rhombohedral BaBiO₃ (No. 148), (112̄0) in-plane biaxial strain of +2.25% / PBEsol (remark: doubtful: the cells may differ in a second way, such as a distortion that only some of them made, so their differences needn't come from the stated change) / lowest optical phonon at the zone centre (negative if imaginary): 49.65 cm⁻¹
Ga₄AlPAs₄ (No. 160), (0001) in-plane biaxial strain of -1.5% / r2SCAN / lowest optical phonon at the zone centre (negative if imaginary): 48.13 cm⁻¹
Ni₈Sn (No. 139), (001) in-plane biaxial strain of -3% / r2SCAN / lowest optical phonon at the zone centre (negative if imaginary): 135.8 cm⁻¹
BeCdSe2 (Cm), at 0.5 GPa / r2SCAN / lowest optical phonon at the zone centre (negative if imaginary): 39.00 cm⁻¹ / mean electronic relative permittivity: 6.154 / long-wavelength refractive index (mean over directions): 2.481
KTaF₆ (No. 132), keeping the AgTaF₆ lattice / PBEsol / lowest optical phonon at the zone centre (negative if imaginary): -65.52 cm⁻¹ / mean electronic relative permittivity: 2.220 / long-wavelength refractive index (mean over directions): 1.490 / birefringence (extraordinary less ordinary index): 0.009
NaTaN₂ (No. 122) / PET-MAD-S 1.6+D3(BJ) (machine-learned potential) / lowest optical phonon at the zone centre (negative if imaginary): 141.1 cm⁻¹ / mean lattice thermal conductivity at 300 K: 7.251 W/(m K) / lattice thermal conductivity across the c axis at 300 K: 6.589 W/(m K) / lattice thermal conductivity along the c axis at 300 K: 8.576 W/(m K) / mean lattice thermal conductivity at 300 K with a single isotope of each element: 7.257 W/(m K)
MgCd₄S₂Se₃ (No. 44), (001) in-plane biaxial strain of +1.5% / PBEsol / lowest optical phonon at the zone centre (negative if imaginary): 36.40 cm⁻¹
Ta₄SnC₂P (No. 187) / PBEsol / lowest optical phonon at the zone centre (negative if imaginary): 74.05 cm⁻¹ / resistivity from phonons at 300 K (in the basal plane): 17.25 μΩ cm / resistivity from phonons at 300 K (along c): 42.82 μΩ cm / electron-phonon coupling constant λ: 0.494 / electrons' mean free path at 300 K: 5.983 nm
Ag₃Pd (No. 221), keeping the Ag₃Cu lattice / PBEsol / lowest optical phonon at the zone centre (negative if imaginary): 137.2 cm⁻¹
V₂MoCr (No. 216), (001) in-plane biaxial strain of +3% / PET-OMat-S (machine-learned potential) / lowest optical phonon at the zone centre (negative if imaginary): 208.1 cm⁻¹
CsScSTe (No. 160) / PBEsol / lowest optical phonon at the zone centre (negative if imaginary): 58.17 cm⁻¹
TlSnBr₃ (No. 148), keeping the TlSnCl₃ lattice / rVV10 / lowest optical phonon at the zone centre (negative if imaginary): 31.69 cm⁻¹
IrSb3 (Im-3), -0.8% biaxial strain in the (111) plane / PBEsol / lowest optical phonon at the zone centre (negative if imaginary): 80.11 cm⁻¹ / mean lattice thermal conductivity at 300 K: 17.70 W/(m K) / lattice thermal conductivity across the c axis at 300 K: 17.75 W/(m K) / lattice thermal conductivity along the c axis at 300 K: 17.61 W/(m K) / mean lattice thermal conductivity at 300 K with a single isotope of each element: 17.87 W/(m K); vs experiment: unstrained IrSb3 (Im-3): thermal conductivity 16 W/(m K) (300 K), thermal conductivity 8.91 W/(m K) (300 K); unstrained IrSb3 (skutterudite, Im-3): thermal conductivity 20 W/(m K) (polycrystal, 298 K, hot-pressed)
ZrPtPdZn (No. 216) / SevenNet-0 (machine-learned potential) / lowest optical phonon at the zone centre (negative if imaginary): 46.90 cm⁻¹
NaGaIn₂I₆ (No. 148) / r2SCAN / lowest optical phonon at the zone centre (negative if imaginary): 34.31 cm⁻¹
Ba₂Ag₂S₂Se (No. 12), (001) biaxial strain, ε_∥ = +3%, ε_⊥ = 0 / r2SCAN / lowest optical phonon at the zone centre (negative if imaginary): 39.28 cm⁻¹
SOCl₂ (No. 11), at 2 GPa / rVV10 / lowest optical phonon at the zone centre (negative if imaginary): 58.86 cm⁻¹
KRhF₆ (No. 148), at 10 GPa / HSE06 / lowest optical phonon at the zone centre (negative if imaginary): -471.7 cm⁻¹
PtCu₂Sn₂ (No. 187) / PBEsol / lowest optical phonon at the zone centre (negative if imaginary): 30.81 cm⁻¹
BaZn2GeSi (I4mm) / PBEsol / lowest optical phonon at the zone centre (negative if imaginary): 52.39 cm⁻¹ / resistivity from phonons at 300 K (in the basal plane): 24.32 μΩ cm / resistivity from phonons at 300 K (along c): 39.10 μΩ cm / electron-phonon coupling constant λ: 0.319 / electrons' mean free path at 300 K: 10.78 nm
TiNbAl₂ (No. 225) / LDA / lowest optical phonon at the zone centre (negative if imaginary): 154.2 cm⁻¹
MgZnO₂ (No. 21) / PBEsol / lowest optical phonon at the zone centre (negative if imaginary): 127.4 cm⁻¹ / mean lattice thermal conductivity at 300 K: 25.12 W/(m K) / mean lattice thermal conductivity at 300 K with a single isotope of each element: 26.60 W/(m K)
AlBP₂ (No. 115), (001) in-plane biaxial strain of -0.5% / PBEsol / lowest optical phonon at the zone centre (negative if imaginary): 177.2 cm⁻¹ / mean lattice thermal conductivity at 300 K: 90.43 W/(m K) / lattice thermal conductivity across the c axis at 300 K: 96.46 W/(m K) / lattice thermal conductivity along the c axis at 300 K: 78.38 W/(m K) / mean lattice thermal conductivity at 300 K with a single isotope of each element: 91.71 W/(m K)
TaVNi₆ (No. 65), under uniaxial strain of +3% in the [100] direction, other dimensions fixed / r2SCAN / lowest optical phonon at the zone centre (negative if imaginary): 107.1 cm⁻¹
LaAuSe2 (Pnnm) / r2SCAN / lowest optical phonon at the zone centre (negative if imaginary): 20.35 cm⁻¹
GaAl4As4Sb (Imm2) / PBEsol / lowest optical phonon at the zone centre (negative if imaginary): 54.20 cm⁻¹
MoNi2Al (P4/mmm), +4.5% shear strain between [110] and [001] / PET-OMat-S (machine-learned potential) / lowest optical phonon at the zone centre (negative if imaginary): 148.8 cm⁻¹
Sr₂MnSnO₆ (No. 87), (001) in-plane biaxial strain of +2.4% / PBEsol / lowest optical phonon at the zone centre (negative if imaginary): -98.57 cm⁻¹
SrMg₂As₂ (No. 164) / PBEsol / lowest optical phonon at the zone centre (negative if imaginary): 106.4 cm⁻¹ / mean lattice thermal conductivity at 300 K: 7.218 W/(m K) / lattice thermal conductivity across the c axis at 300 K: 7.373 W/(m K) / lattice thermal conductivity along the c axis at 300 K: 6.907 W/(m K) / mean lattice thermal conductivity at 300 K with a single isotope of each element: 7.301 W/(m K)
LaYCo (No. 71), +0.8% [100] uniaxial strain / PBEsol / lowest optical phonon at the zone centre (negative if imaginary): 55.86 cm⁻¹
Ta₃Mo₅ (No. 115) / PBEsol / lowest optical phonon at the zone centre (negative if imaginary): 122.2 cm⁻¹ / resistivity from phonons at 300 K (in the basal plane): 5.570 μΩ cm / resistivity from phonons at 300 K (along c): 5.395 μΩ cm / electron-phonon coupling constant λ: 0.269 / electrons' mean free path at 300 K: 15.42 nm
InGa₂AlN₂As₂ (No. 6) / PBEsol / lowest optical phonon at the zone centre (negative if imaginary): 47.12 cm⁻¹